Simulation summary

Cr2GaC (P63/mmc) by r²SCAN → volume 11.9 Å3/atom
titanium dioxide (TiO2) (No. 227), spin polarization neglected by r2SCAN+U → volume 24.4 Å3/atom; vs observed: TiO2 (P42/mnm): volume = 10.40 Å³/atom (diffraction)